First-principles data

- TiNi2Ga (P4/mmm), (110) surface, 8.5 Å film: HSE12+SOC work function 4.3 eV
- Ir₃Cu₄Al₃ (P-1), Ag_Cu center (next to 4 Al, 4 Cu and 3 Ir), 1/12 substitution: r2SCAN electronic DOS in a window of about ±0.4 eV centered on the Fermi energy 0.412 states/eV per atom
- TlSe-type InGaTe2 (I4/mcm), Au substituting for In, 12.5% Au: B3PW91 calculated largest spacing between adjacent energy levels near the Fermi level 0.559 eV, calculated E_LUMO − E_HOMO 0.559 eV
- Mg₅Se₃STe (Cm): PET-OMAD-S (machine-learned potential) modulus of rigidity (Hill average) 39.74 GPa, E_Hill 97.77 GPa, maximum phonon frequency at Γ (simulation cell) 287.7 cm-1, mixing enthalpy with respect to I4/m Mg₅Se₄Te and I4/m Mg₅S₄Te 3.575 meV atom⁻¹, isotropic Poisson ratio (VRH) 0.230, isotropic aggregate V_P 5.233 km s⁻¹
- MnPd₄Ni₄ (I4/mmm): PBEsol largest atomic spin magnetic moment 3.333 μ_B
- YMn2GeSi, (100) film, about 8 Å thick, with Cr for the outermost Mn: HSE06 total magnetic moment per atom 1.5 μ_B/atom
- AgAu₃In₄O₈ (R-3m): r2SCAN electron effective mass m* 0.55 m_0
- W2S2SeTe (Cm), sheet, 1 layer: LDA electron effective mass m* 0.43 m_0
- Be₆CdHgS₈ (F-43m): PET-MAD-S 1.6 (machine-learned potential) mean atomic volume 17 Å^3/atom
- PtZn₃ (I4/mmm), (100)-oriented surface, 9.3 Å thick: HSE06 electronic DOS in a window of about ±0.2 eV centered on the Fermi energy 0.238 states/eV per atom
- Y4ON (F222): PBEsol electronic DOS in a window of about ±0.4 eV centered on the Fermi energy 0.765 states/eV per atom, mixing enthalpy with respect to I41/amd Y₂O and I41/amd Y₂N -12.29 meV atom⁻¹
- Sc5SiS5 (C2/m), Y substituting for Sc (site 1 of 3), 1 in 20: PET-MAD-S 1.6 (machine-learned potential) ΔE_sub -0.3 eV
- KNa2Au3AsP (R3m): PET-OMAD-S+D3(BJ) (machine-learned potential) mean atomic volume 22 Å^3/atom
- ordered AlP₀.₇₅As₀.₂₅ (P-4m2): r2SCAN calculated largest spacing between adjacent energy levels near the Fermi level 1.735 eV, calculated E_LUMO − E_HOMO 1.735 eV
- KAlSTe (I212121): r2SCAN E_f -1.2 eV/atom
- Mo₂As₂P (Cm): r2SCAN-L calculated bandgap 0.0 eV
- Cs₂V₅O₁₃ (I4mm), Cl_O center (site 4 of 4), 1/26 substitution: HSE06 (remark: doubtful: a label or description may not fit the structure that was computed) mean dopant–neighbour distance over the 2 closest atoms 2.672 Å
- Mg₂Cd₂S₃Te (P3m1), (11-20)-oriented surface, 4.2 Å thick: LDA conduction band minimum below the vacuum level 3.4 eV
- TiTa2VSi8 (C2), neutral Si vacancy (next to 4 Si, 2 Ta, 1 Ti and 1 V), 36-atom cell, from the pure elements: WC (remark: doubtful: it includes the strain energy of another functional's geometry) defect formation enthalpy ΔH_f 0.4 eV
- CuAu-ordered copper indium sulfide (P-4m2), Hg_In center, 1/8 substitution: r2SCAN calculated largest spacing between adjacent energy levels near the Fermi level 0.385 eV, calculated E_LUMO − E_HOMO 0.000 eV; vs experiment: undoped CuInS2 (I-42d): band gap 1.5 eV (optical absorption and thermoreflectance)
- Cu3Au-type PdCu₃, In_Pd center, 1/8 substitution: PBEsol ΔE_sub 0.2 eV
- Al2PSb (Pmc21): PBEsol mean atomic volume 24 Å^3/atom
- TiTa₂Si₂ (P4/mbm), (100)-oriented surface, 6.6 Å thick: r2SCAN electronic DOS in a window of about ±0.2 eV centered on the Fermi energy 0.960 states/eV per atom
- Ca₂PtAl₃ (R-3m), Ca_Al[0] center, 24-atom supercell, referenced to the pure elements: HSE06 (remark: doubtful: it includes the strain energy of another functional's geometry) defect formation enthalpy ΔH_f 2.0 eV
- BAl2InSb2As2 (P2): r2SCAN mean atomic volume 25 Å^3/atom
- Au₂Cu₈Ge (C2/m), (100)-oriented surface, 12.6 Å thick: r2SCAN+SOC electronic DOS in a window of about ±0.2 eV centered on the Fermi energy 0.330 states/eV per atom
- Au4Li2Pd (Immm): LDA electronic DOS in a window of about ±0.4 eV centered on the Fermi energy 0.319 states/eV per atom
- B2 VRu, Ti_V center, 1/16 substitution: HSE06 electronic DOS in a window of about ±0.4 eV centered on the Fermi energy 0.785 states/eV per atom
- A15 Nb₃Au, Bi_Nb center, 1/24 substitution: AM05 electronic DOS in a window of about ±0.4 eV centered on the Fermi energy 1.078 states/eV per atom
- Na₂MnSnSe₄ (I-4), Cr_Mn center, 1/4 substitution: r2SCAN+rVV10 total spin magnetic moment of the cell 1 μ_B, largest atomic spin magnetic moment 4.436 μ_B
- RbMnSe2 (I-4m2), neutral Rb vacancy, 36-atom cell: PBEsol avg. 1NN radial relaxation around the defect (+ outward, − inward) 0.032 Å, largest displacement of a host atom 0.194 Å
- MgZnGaAl₂ (I4mm), In_Mg center, 1/5 substitution: HSE06 ΔE_sub 0.5 eV